Calculated properties

Within GFN1-xTB (tight binding), a sheet of PtSSe is found to have a lowest q = 0 optical phonon frequency ν_opt (minus sign if imaginary) of 173.6 cm-1. Within PET-OMat-S (machine-learned potential), MgCd3S3Se [R3m] is found to have a lowest q = 0 optical phonon frequency ν_opt (minus sign if imaginary) of 31.30 cm-1. Within MACE-MPA-0 (machine-learned potential), LiInSi2O6 [Pmm2] is found to have a lowest q = 0 optical phonon frequency ν_opt (minus sign if imaginary) of 133.4 cm-1. Within PBEsol, GeSi2 [P3m1, no. 156] (-0.8% (11-20) biaxial strain) is found to have a lowest q = 0 optical phonon frequency ν_opt (minus sign if imaginary) of 69.89 cm-1. Within PBEsol, a sheet of HfSeTe (+1.5% biaxial strain in its plane) is found to have a lowest q = 0 optical phonon frequency ν_opt (minus sign if imaginary) of 93.48 cm-1. Ge3Si [P-6m2] was studied in r2SCAN, where its lowest q = 0 optical phonon frequency ν_opt (minus sign if imaginary) equals 55.20 cm-1. InBAsP [R3m, no. 160] was studied in PET-MAD-S 1.6 (machine-learned potential), where its lowest q = 0 optical phonon frequency ν_opt (minus sign if imaginary) equals 82.64 cm-1. Within PET-OMat-S (machine-learned potential), trizinc diantimonide [P4_2/nmc, no. 137] is found to have a lowest q = 0 optical phonon frequency ν_opt (minus sign if imaginary) of -30.46 cm-1. Experimentally, BaMgC2O6 (R-3m) has a refractive index of 1.519 (at 589 nm, along c, 298 K, immersion). Within PBEsol, norsethite BaMgC2O6 [R-3m, no. 166] is found to have a lowest q = 0 optical phonon frequency ν_opt (minus sign if imaginary) of -81.05 cm-1, a one-third of the trace of the high-frequency dielectric tensor of 2.862, a direction-averaged n(0) of 1.692 and a birefringence Δn (ne − no) of -0.202. Na2TaNbO6 [R3] was studied in MACE-MPA-0 (machine-learned potential), where its lowest q = 0 optical phonon frequency ν_opt (minus sign if imaginary) equals 89.15 cm-1. Within PBE, θ-tantalum nitride ((0001) biaxial strain, ε∥ = +2.4%, ε⊥ = 0) is found to have a lowest q = 0 optical phonon frequency ν_opt (minus sign if imaginary) of 475.6 cm-1. the titanium niobium nitride Ti5Nb2N7 [C2/m, no. 12] was studied in PBE, where its lowest q = 0 optical phonon frequency ν_opt (minus sign if imaginary) equals 127.8 cm-1. the tantalum titanium nitride Ta2TiN3 [P-6, no. 174] was studied in PET-OMat-S (machine-learned potential), where its lowest q = 0 optical phonon frequency ν_opt (minus sign if imaginary) equals 154.7 cm-1. Within rev-vdW-DF2, PbO [Pmn21] is found to have a lowest q = 0 optical phonon frequency ν_opt (minus sign if imaginary) of 51.37 cm-1. ordered Ga0.25Al0.75Sb [Amm2, no. 38] was studied in PBEsol, where its lowest q = 0 optical phonon frequency ν_opt (minus sign if imaginary) equals 44.16 cm-1. the yttrium titanium aluminum oxide YTiAl2O6 [I-42m, no. 121] was studied in PBE, where its lowest q = 0 optical phonon frequency ν_opt (minus sign if imaginary) equals -237.9 cm-1. Within LDA, zinc blende gallium nitride [F-43m, no. 216] (uniaxial [001] strain of +2.4%) is found to have a lowest q = 0 optical phonon frequency ν_opt (minus sign if imaginary) of 542.6 cm-1. the potassium cadmium phosphide K4CdP2 [R-3m, no. 166] was studied in PET-OMat-S (machine-learned potential), where its lowest q = 0 optical phonon frequency ν_opt (minus sign if imaginary) equals 49.31 cm-1. Within MACE-MPA-0 (machine-learned potential), the copper gallium titanium selenide CuGaTi2Se6 [P4/mmm, no. 123] is found to have a lowest q = 0 optical phonon frequency ν_opt (minus sign if imaginary) of -107.8 cm-1. Within r2SCAN+rVV10, the niobium tungsten selenide NbW3Se8 [P-6m2, no. 187] (+2% (0001) biaxial strain) is found to have a lowest q = 0 optical phonon frequency ν_opt (minus sign if imaginary) of 14.32 cm-1. the cadmium zinc telluride Cd2ZnTe3 [Imm2, no. 44] ((010) biaxial strain, ε∥ = -3%, ε⊥ = 0) was studied in PBEsol, where its lowest q = 0 optical phonon frequency ν_opt (minus sign if imaginary) equals 30.04 cm-1. Within PET-MAD-S 1.6 (machine-learned potential), magnesium germanium nitride [P3m1, no. 156] ((0001) biaxial strain, ε∥ = +1%, ε⊥ = 0) is found to have a lowest q = 0 optical phonon frequency ν_opt (minus sign if imaginary) of 174.6 cm-1. CdHgS2 [P3m1] (+0.8% biaxial strain in the (10-10) plane) was studied in LDA, where its lowest q = 0 optical phonon frequency ν_opt (minus sign if imaginary) equals 29.91 cm-1. Within rev-vdW-DF2, a nanosheet of Sb2Se2Te (strained +4.5% along both in-plane axes) is found to have a lowest q = 0 optical phonon frequency ν_opt (minus sign if imaginary) of 38.69 cm-1. ordered Ga0.4Al0.6N [R3m, no. 160] was studied in SevenNet-l3i5 (machine-learned potential), where its lowest q = 0 optical phonon frequency ν_opt (minus sign if imaginary) equals 93.62 cm-1. Within PBEsol, intermetallic CoAl3 [Pm-3m, no. 221] (uniaxial ε_[111] = +2.4%, ε⊥ = 0) is found to have a lowest q = 0 optical phonon frequency ν_opt (minus sign if imaginary) of 110.4 cm-1. Within MACE-MPA-0 (machine-learned potential), intermetallic FeCo7 [Fmmm, no. 69] is found to have a lowest q = 0 optical phonon frequency ν_opt (minus sign if imaginary) of 125.5 cm-1. the bismuth antimonide Bi5Sb3 [R3m, no. 160] was studied in r2SCAN+D4, where its lowest q = 0 optical phonon frequency ν_opt (minus sign if imaginary) equals 31.24 cm-1. Within PBE, ilmenite-type LiTaO3 [R-3] is found to have a lowest q = 0 optical phonon frequency ν_opt (minus sign if imaginary) of 115.7 cm-1. Within PET-OMat-S (machine-learned potential), intermetallic Ni3Au2CuSn6 [P-3m1, no. 164] is found to have a lowest q = 0 optical phonon frequency ν_opt (minus sign if imaginary) of 42.70 cm-1. zinc blende aluminum antimonide (uniaxial [110] strain of +1.6%) was studied in PET-MAD-S 1.6 (machine-learned potential), where its lowest q = 0 optical phonon frequency ν_opt (minus sign if imaginary) equals 299.8 cm-1. lithium oxide [Pn-3m, no. 224] was studied in r2SCAN, where its lowest q = 0 optical phonon frequency ν_opt (minus sign if imaginary) equals -94.29 cm-1.